V4Pd4AgAu3 [C2, #5] / PBEsol (remark: doubtful) / formation energy from the elements: -0.15 eV/atom
In [R-3m, #166] / HISS+SOC / calculated Eg: 0.00 eV [experiment: In (phase not stated): band gap = 0 eV (a metal, no gap)]
SiC [I-4, #82] / vdW-DF / hole effective mass (harmonic mean over directions): 0.509 m₀ [experiment: SiC (4H, P63mc): hole mass = 1 m_e (300 K)]
NbVI6 [P-31m, #162], uniaxial [11-20] strain of +1.5%, laterally clamped / PBEsol+DMFT / maximum long-time d-shell magnetic moment in the paramagnetic phase: 2.852 μB / max. instantaneous d moment: 3.049 μB
CrFe5Ga2 [I4/mmm] / r²SCAN (remark: doubtful: it relaxed to a cell whose proportions differ from the given one's by over 8%) / net magnetization: 1.48 μB per atom
anticotunnite Li2O, uniaxial strain ∥ [001]: +0.75% / PET-MAD-S 1.6+D3(BJ) (machine-learned potential) / volume per atom: 7.3 Å^3/atom [experiment: unstrained Li2O (Fm-3m): volume = 8.23 Å³/atom (diffraction)]
EuPd5 [F-43m, #216] / mBEEF (remark: doubtful: it includes the strain energy of another functional's geometry) / formation energy from the elements: -0.38 eV/atom
SrAgSb [P-6m2, #187] / r²SCAN / calculated density: 6.094 g/cc / nearest-neighbor distance averaged over all atoms: 3.000 Å / cell length a: 4.762 Å / lattice parameter c: 13.20 Å / mean Sr-site bond distance (CN = 12): 3.522 Å
Cu2SiS2Se [Imm2, #44] / PBEsol (remark: doubtful: the gap is so narrow that the bands may be inverted) / hole effective mass (harmonic mean over directions): 0.245 m₀
SnO [Pmn2_1, #31] / r2SCAN+rVV10 / hole effective mass (harmonic mean over directions): 0.740 m₀
ScAl6GaN8 [P3m1, #156], uniaxial strain ∥ [0001]: +3.6% / MACE-MPA-0+D3(BJ) (machine-learned potential) / volume per atom: 11.2 Å^3/atom
YTiPt2 [P4/mmm], on the lattice of YHfPt2 / r²SCAN / compression modulus: 104 GPa
Ba2ZrTiO6 [P4/mmm, #123] / LDA+U / volume per atom: 13.4 Å^3/atom
B2 TiCo [Pm-3m] / WC / net magnetization: 0.40 μB per atom
ScPdGa [Pnma, #62] / HSE06 / near-Fermi-level density of states (DOS, window half-width ≈ 0.4 eV): 0.359 states/eV per atom
CO2 [Pnma, #62] / r2SCAN+D4 / calculated lowest direct bandgap: 7.347 eV